DFT results

## ZrSi4N5 (space group R-3m)
GGA-PBE results
density of states within about 0.2 eV of the Fermi level: 0.241 states/eV per atom

## W2S3Se (space group P2/m)
MACE-MPA-0+D3(BJ) (machine-learned potential) results
energy relative to the Pmm2 order: -4.304 meV/atom

## WZrSb2Cl2 (space group P-6m2)
SCAN results
density of states within about 0.2 eV of the Fermi level: 0.461 states/eV per atom

## La7Fe2Pb (space group P4/mbm)
GGA-PBE results
formation energy: -0.06 eV/atom

## KZrPBr2 (space group P-6m2)
PET-MAD-S 1.6 (machine-learned potential) results
volume: 31.4 Å³/atom

## ZrTiInN (space group P-6m2), -0.75% biaxial strain in the (0001) plane
MACE-MPA-0 (machine-learned potential) results
volume: 15.8 Å³/atom

## ZrSi3O8 (space group R3m), at 1 GPa
rigid-ion Morse (force field) results
volume: 20.3 Å³/atom

## ZnCd2F2Br4 (space group P4/mmm)
GGA-PBEsol results
remark: doubtful
hole mass (harmonic mean over directions): 1.151 m_e

## GeSb2Se4, 2D slab
HSE06 hybrid DFT results
calculated smallest direct gap: 0.630 eV

## LiCuTi4S8 (space group F-43m), -2% uniaxial strain along [111]
r2SCAN meta-GGA results
energy relative to the unstrained cell: 2.275 meV/atom
uniaxial stress, positive in tension: -2.015 GPa

## Pb2CdSeTe2 (space group I4mm), +2% biaxial strain in the (001) plane
PET-MAD-S 1.6 (machine-learned potential) results
volume: 31.9 Å³/atom

## Ga2AlSb3 (space group I-4m2)
PW91 results
elastic constant C44: 35.84 GPa
Poisson's ratio (Hill average): 0.241
Vickers hardness (empirical estimate): 4.362 GPa
longitudinal speed of sound in a polycrystal: 4.161 km/s
transverse speed of sound in a polycrystal: 2.429 km/s
elastic Debye temperature: 258.0 K

## Ti4C3N (space group Pm-3m), +3% uniaxial strain along [001], other dimensions held
DFT-LDA results
density of states within about 0.2 eV of the Fermi level: 0.223 states/eV per atom
energy relative to the unstrained cell: 14.79 meV/atom
uniaxial stress, positive in tension: 15.74 GPa

## RuSeTe (space group Pmn2_1)
HSE06@PBE results
calculated smallest direct gap: 1.513 eV

## In2SeS, 2D slab, -2% biaxial strain in its plane
GGA-PBEsol results
remark: doubtful
electron affinity: 4.56 eV

## BiNbS2Se2, sheet, +4.5% biaxial strain in its plane
HSE06@PBE results
calculated smallest direct gap: 1.544 eV

## EuScMn4P4 (space group P2/m), +2.4% uniaxial strain along [010], other dimensions held
GGA-PBEsol results
largest spin moment on one atom: 6.357 μB
energy relative to the unstrained cell: 5.124 meV/atom
uniaxial stress, positive in tension: 4.716 GPa

## Te2Ta2O9 (space group Fdd2)
r2SCAN meta-GGA results
electron effective mass: 0.91 m_e

## BiSb5Se9, sheet
GLLB-SC results
calculated band gap: 1.13 eV

## Na6SbBi (space group P-6m2)
GGA-PBE results
bulk modulus: 17 GPa

## WMo2N3 (space group Cmc2_1), at 10 GPa
GGA-PBEsol results
volume: 9.6 Å³/atom

## ScCrO3 (space group R3c)
PBE+U results
largest spin moment on one atom: 2.979 μB
experiment: ScCrO3 (Pnma): ordered moment = 2.7 μB (for Cr, 1.5 K, neutron powder diffraction)

## Ba2TiSnO6 (space group P4/mmm), +1% uniaxial strain along [001]
GGA-PBEsol results
remark: doubtful
hole mass (harmonic mean over directions): 1.106 m_e

## HfZrTi2Si4 (space group Pm), +3% biaxial strain in the (010) plane
GGA-PBEsol results
volume: 16.3 Å³/atom